Simulation summary

We ran MACE-MPA-0+D3(BJ) (machine-learned potential) on CuInBr2I2 (P2/m) (remark: without LO-TO splitting) and found that its highest-frequency Γ mode without LO–TO splitting is 203 cm⁻¹.
When PbZrO2Se (P4mm) is calculated with PBE, the lattice parameter a is 4.035 Å, the unit-cell parameter c is 6.159 Å, the mass density is 6.780 g/cm^3, the mean NN distance is 2.305 Å, the shortest bond length from Se to its first coordination sphere is 2.607 Å and the longest Se bond length in the first coordination shell is 2.607 Å.
We ran HSE06@PBE on a two-dimensional (2D) nanosheet of HfSSe and found that its conduction band minimum below the vacuum level is 4.62 eV.
When Ru8CuAl7 (I4/mmm) is calculated with PBEsol, the average DOS within approximately ±0.4 eV of the Fermi level is 0.830 states/eV per atom.
When MnP-type FeP (Pnma) (+3% (001) biaxial strain) is calculated with PBEsol, the longest P bond length in the first coordination shell is 2.652 Å and the ε⊥ (normal to the (001) plane) is -1.938 %.
When the thorium boride ThB6 (Pm-3m) (+0.8% (001) biaxial strain) is calculated with r²SCAN+SOC, the V/N is 10.1 Å^3/atom. As measured, unstrained ThB6 (Pm-3m) has a volume of 9.80 Å³/atom (diffraction).
We ran WC on the lithium oxide LiO2 (Fd-3m) and found that its V/N is 16.2 Å^3/atom. Measurements on LiO2 (Fm-3m) find a volume of 8.59 Å³/atom (diffraction).
When the calcium lead fluoride Ca3PbF8 (Cmmm) (-3% (001) biaxial strain) is calculated with PBE, the lattice parameter a is 7.733 Å, the lattice parameter b is 10.99 Å, the unit-cell parameter c is 4.100 Å, the mass density is 4.569 g/cm^3, the mean NN distance is 2.351 Å and the shortest bond length from Pb to its first coordination sphere is 2.496 Å.
We ran r²SCAN on defect chalcopyrite CdGa2Se4 ((001) plane strained biaxially by -3%, remaining dimensions unchanged) and found that its mean NN distance is 2.431 Å, its shortest bond length from Cd to its first coordination sphere is 2.617 Å and its longest Cd bond length in the first coordination shell is 2.617 Å.
When the barium manganese oxide BaMnO3 (P6_3mc) ((0001) plane strained biaxially by +1.5%, remaining dimensions unchanged) is calculated with PBEsol, the maximum site-projected spin moment is 2.697 Bohr magnetons, the total energy per atom referenced to zero strain is 3.051 meV atom⁻¹ and the direction-averaged in-plane stress σip (positive for tension) is 2.742 GPa. Experimentally, unstrained BaMnO3 (hexagonal, P63/mmc) has an ordered moment of 3 μB (for Mn, 1.8 K).
When Co2Pt2PdNi (C2/m) is calculated with LDA, the net spin moment is 0.90 μ_B/atom.
We ran PET-OMat-S (machine-learned potential) on a two-dimensional (2D) nanosheet of Co2Cl3Br3 (remark: without LO-TO splitting) and found that its highest-frequency Γ mode without LO–TO splitting is 329 cm⁻¹.
We ran r²SCAN on the indium gallium aluminum antimonide InGaAl2Sb4 (Cm) and found that its E_f is -0.24 eV/atom.
When Al2TeSe (R3m) is calculated with LDA, the lowest zone-center optical phonon frequency (negative if imaginary) is 55.63 cm⁻¹.
We ran r²SCAN+D3(BJ) on the magnesium tin oxide MgSn5O6 (P4mm) (+0.75% (001) biaxial strain) and found that its me* is 0.37 m_0.
When YGaN2 (P4/mmm) is calculated with SevenNet-0 (machine-learned potential), the c44 is 93.97 GPa.